TiSi2O6 (C2), +3.6% shear strain between [001] and [010]
functional: rSCAN
remark: doubtful
harmonic mean of the directional hole effective masses: 2.442 m0

ScO2 (C2/m), -1.2% biaxial strain in the (001) plane
functional: HSE06
remark: doubtful
harmonic mean of the directional hole effective masses: 2.282 m0

TiPt9Cu2 (I4/mmm), ordering with I4/mmm symmetry, 67% of pairs unlike
functional: MACE-MPA-0 (machine-learned potential)
heat of formation: -0.4 eV/atom

PbSi4O9 (P-6c2)
functional: r2SCAN
volumetric mass density: 4.585 g/cm3
average nearest-neighbor distance: 1.703 angstrom
unit-cell parameter a: 6.416 angstrom
c-axis lattice parameter: 9.419 angstrom
average of the 6 shortest interatomic distances from the Pb site: 2.689 angstrom

YScSe2O6F2 (Pm)
functional: TASK
remark: doubtful
CBM effective mass: 1.97 m0

LaGe3 (P63/mmc)
functional: PET-OMat-S (machine-learned potential)
heat of formation: -0.5 eV/atom

diplatinum silicide (P63/mmc)
functional: PBEsol
cell volume per atom: 15 Å³/atom
experiment: Pt2Si (I4/mmm): volume = 15.49 Å³/atom (diffraction)

FeNi5As (P4/mmm), P = 2.5 GPa
functional: PBEsol
total magnetic moment per atom: 0.7 μ_B/atom

TiSn2NbSe3S5 (Pm)
functional: PBEsol+DMFT
maximum PM-phase persistent d-shell moment: 0.151 μ_B
max. d-shell μ_inst: 1.662 μ_B
mass enhancement factor: 1.104

Al6As3Sb2Bi (C2/m)
functional: SevenNet-0 (machine-learned potential)
minimum optical phonon frequency ω_min at the Γ point (imaginary modes negative): 32.42 cm⁻¹

Ba6NiAu (P-31c)
functional: PBEsol
elastic constant C33: 28.72 GPa
elastic constant C44: 8.16 GPa
polycrystalline Poisson's ratio ν (Hill average): 0.253
longitudinal wave velocity of the polycrystalline aggregate: 2.291 km s⁻¹
vt (polycrystal): 1.318 km s⁻¹
Debye temperature (elastic): 120.8 K

C17H22B10 (P-1), P = 1.5 GPa
functional: rVV10
cell volume per atom: 8 Å³/atom
experiment: C17H22B10 (P-1) at ambient pressure: volume = 9.63 Å³/atom (293 K, diffraction)

HfZrTaSe6 (P3m1), (0001) plane strained biaxially by +1%
functional: r2SCAN+D3(BJ)
unit-cell parameter a: 3.710 angstrom
c-axis lattice parameter: 18.51 angstrom
volumetric mass density: 6.959 g/cm3
average nearest-neighbor distance: 2.655 angstrom
shortest Zr–X distance (X in the first shell): 2.674 angstrom
maximum first-shell Zr–neighbour separation r_max: 2.676 angstrom

Na3SeO4F (I4/mcm)
functional: LDA
CBM effective mass: 0.61 m0

Co2AlSi2 (P-3m1)
functional: r2SCAN
bulk elastic modulus: 197 GPa

Co2AuCuSn4 (P-3m1)
functional: HSE06
bulk elastic modulus: 111 GPa